Simulation summary

According to GW (G0W0@PBE), rhombohedral germanium selenide (biaxial ε∥ = +1%, (0001) plane) (remark: doubtful: the gap is so narrow that the bands may be crossed or inverted) has a calculated direct band gap of 0.157 eV. In the lab, unstrained GeSe (Pnma) shows a smallest direct gap of 1.15 eV (single crystal, room-temperature absorption).
At the PBEsol level, In2GaBAs4 (I-4) (biaxial ε∥ = -1%, (100) plane) shows a calculated direct band gap of 0.465 eV.